Calculated properties

Compound & Space group & Case & Theory & Remark & Result & observed \\
\hline
PtPdCd4 & P4/mmm & - & TM & - & density of states within about 0.2 eV of the Fermi energy 0.306 states/eV per atom & - \\
Al$_4$As$_8$B$_3$Ga & Cm & - & SevenNet-0 (machine-learned potential) & - & B$_0$ 76 GPa & - \\
potassium strontium phosphide KSrP & P4/nmm & - & r²SCAN & - & onset of the high-absorption region (α ≥ 10/μm) 2.406 eV; reflectivity at 589 nm 24.72 %; index of refraction at 589 nm 2.966; imaginary refractive index (589 nm) 0.177; index of refraction at 193 nm 0.769; imaginary refractive index (193 nm) 1.236 & - \\
Ta$_2$Si (ditantalum silicide) & I4/mmm & - & PET-OMat-S (machine-learned potential) & - & B$_0$ 191 GPa & - \\
ZrO$_2$ (zirconium dioxide) & Pca2$_1$ & +3% biaxial strain parallel to (010), zero out-of-plane strain & HSE06 & doubtful & electron effective mass m* 1.69 m₀ & - \\
Cd$_2$Pb$_3$S$_3$Se$_2$ & Imm2 & lattice fixed to that of Cd$_2$Hg$_3$S$_3$Se$_2$ & PBEsol & - & directionally averaged hole effective mass (harmonic mean) 1.241 m₀ & - \\
Sc-Zn-Al compound Sc$_6$ZnAl$_5$ & Cmmm & - & PET-OMat-S (machine-learned potential) & - & B$_0$ 76 GPa & - \\
Lu2TeS & R3m & - & HSEsol+SOC & - & density of states within about 0.2 eV of the Fermi energy 0.114 states/eV per atom; total-energy difference E − E_R-3m -47.62 meV atom⁻¹ & - \\
In4N2PAs & Amm2 & - & HSE06 & - & calculated energy band gap 0.00 eV & - \\
As$_2$B$_5$P$_3$ & C2 & - & r²SCAN & doubtful & electron effective mass m* 0.29 m₀ & - \\
spinel CdGa2O4 & Fd-3m & at 4 GPa & MN12-SX & - & calculated E$_g$^dir 3.685 eV; directionally averaged hole effective mass (harmonic mean) 1.428 m₀ & CdGa2O4 (Fd-3m) at ambient pressure: band gap = 3.5 eV (powder, diffuse reflectance) \\
Sr-Cu-Al compound Sr$_2$Cu$_2$Al & R-3m & +2.4% biaxial strain parallel to (0001), zero out-of-plane strain & LDA & - & density of states within about 0.2 eV of the Fermi energy 0.672 states/eV per atom & - \\
calcium zirconium nitride CaZrN$_2$ & P4/mmm & P2/m atomic arrangement with 67% mixed pairs & N12 & - & density of states within about 0.4 eV of the Fermi energy 0.185 states/eV per atom & - \\
CaNi2As2 & P4/nmm & - & PBEsol & - & ΔE$_f$ -0.71 eV/atom & - \\
Cr-Rh-Pt-Pd compound CrRhPtPd & P4mm & +3% equibiaxial strain in (100) & vdW-DF2 & - & magnetization M 0.00 μB per atom & - \\
strontium silver gold oxide Sr$_4$AgAuO$_6$ & Cmcm & external pressure of 20 GPa & SCAN & - & calculated E$_g$^dir 1.963 eV & - \\